DFT (r2SCAN) gives cubic Th3ZrO8 in Pm-3m, No. 221 a magnetic moment of 0.00 μB per atom. Experiment gives Sr2Si5N8 (Pmn21) an optical gap of 4.4 eV (approximate, reflection spectrum). hybrid DFT (HSE06) gives orthorhombic Sr2Si5N8 in Pmn2_1, No. 31 a calculated least direct gap of 4.54 eV. hybrid DFT (HSE06) predicts that Ca2Sc2O5 in Cmcm has a calculated band gap of 4.91 eV. DFT (r2SCAN) gives SrCa2GeS4 in P31 a density of 3.15 g/cm³, an energy above competing phases of 46 meV/atom and a cohesive energy of 4.61 eV/atom. DFT (r2SCAN) predicts that triclinic TiV3W6Hg2 in P-1, No. 2 has a volume of 16.6 Å³ per atom. In the lab, NiSi (Pnma) shows a volume of 12.09 Å³/atom (diffraction). DFT (r2SCAN) gives orthorhombic NiSi (nickel monosilicide) in Pmmn, No. 59 a volume of 11.3 Å³ per atom. DFT (r2SCAN) gives orthorhombic Ni6Hg2Cd2Zn3Al2 in Cmmm, No. 65 a density of 9.40 g/cm³, a cohesive energy of 3.11 eV/atom and a states at Fermi level of 0.387 per eV per atom. r²SCAN+rVV10, against HSE06's band edges gives Te incorporated on the I sublattice (Te_{I}) in orthorhombic ZnGe2I6 in Fdd2, No. 43 a dopant acceptor level above the valence-band top of 0.74 eV and a defect's deepest level, from the nearer band edge of 0.74 eV. r²SCAN+rVV10 predicts that PtSn2Se2 in Pca21 has a density of 7.85 g/cm³, an energy above competing phases of 62 meV/atom and a cohesive energy of 4.21 eV/atom. DFT (r2SCAN) predicts that the (100) surface of cubic CaSc3Rh8Ga4 in Pm-3m, No. 221 has a surface energy of 1.85 J/m². r²SCAN+U predicts that orthorhombic Mg2VO5 in Pnnm, No. 58 has a volume of 13.3 Å³ per atom. DFT (r2SCAN) gives the (0001) surface of trigonal Ge3SiO in P3, No. 143 (remark: may be polar) a surface energy of 1.29 J/m². DFT (r2SCAN) gives hexagonal Ca2La3Ge3 in P6_3/mcm, No. 193 a formation energy of -0.84 eV per atom. rev-vdW-DF2 gives rhombohedral BSe (boron monoselenide) in R3m, No. 160 a magnetic moment of 0.00 μB per atom. hybrid DFT (HSE06) gives LiSr4BiTe3 in P-3m1 a calculated band gap of 1.25 eV. TASK predicts that tetragonal ordered LiHf0.5Zr0.5CoSi in P-4m2, No. 115 has a calculated excess of the least direct gap over the band gap in TASK of 0.24 eV. DFT (r2SCAN) predicts that cubic Ca2Th2Ge3 in I2_13, No. 199 has a volume of 27.2 Å³ per atom. DFT (r2SCAN) predicts that Ni9Ir2Zn in P-3m1 has a magnetic moment of 0.69 μB per atom. DFT (r2SCAN) predicts that rhombohedral Ag21Cd3Si7BO32 in R3, No. 146 has a volume of 13.0 Å³ per atom. r²SCAN+rVV10 predicts that tetragonal ordered Sn0.1Si0.9 in I-4, No. 82 has a formation energy of 0.04 eV per atom. DFT (r2SCAN) gives cubic Cu6InO8 in Fm-3m, No. 225 a volume of 12.7 Å³ per atom. DFT (r2SCAN) predicts that Heusler Ru2TaGa in Fm-3m has a volume of 14.5 Å³ per atom. DFT (r2SCAN) predicts that orthorhombic Ac3SnS2 in Pmma, No. 51 has a volume of 32.7 Å³ per atom. hybrid DFT (HSE06) predicts that triclinic Cu21Mn3Si3O12(PO4)5 in P1, No. 1 has a calculated band gap of 1.69 eV. DFT (r2SCAN) predicts that cubic KWO3 in Pn-3, No. 201 has a density of 6.35 g/cm³, an energy above competing phases of 77 meV/atom and a cohesive energy of 5.72 eV/atom. DFT (r2SCAN) predicts that rhombohedral Co3NiAlSi3 in R3, No. 146 has a density of 6.61 g/cm³, an energy above competing phases of 26 meV/atom, a cohesive energy of 5.06 eV/atom and a states at Fermi level of 0.12 per eV per atom. r²SCAN+U gives tetragonal SrV2As2O8 in P4bm, No. 100 a bulk modulus of 41 GPa. DFT (r2SCAN) predicts that cubic Ag2Sb2O7 in Fd-3m, No. 227 has a density of 6.99 g/cm³, an energy above competing phases of 23 meV/atom, a cohesive energy of 3.79 eV/atom and a states at Fermi level of 0.32 per eV per atom. RPBE predicts that the (010) surface of orthorhombic Mn2Os3Si in Immm, No. 71 has an adsorption energy of whole N2 in RPBE of -0.41 eV. r²SCAN+rVV10 gives orthorhombic Rb3Al3TiO8 in Pnma, No. 62 a calculated least direct gap of 4.51 eV. DFT (r2SCAN) predicts that Ta2NiCuAl2 in C2/m has a density of 10.58 g/cm³, an energy above competing phases of 17 meV/atom, a cohesive energy of 5.67 eV/atom and a states at Fermi level of 0.64 per eV per atom. DFT (r2SCAN) predicts that orthorhombic MgPdSi in Pnma, No. 62 has a magnetic moment of 0.00 μB per atom.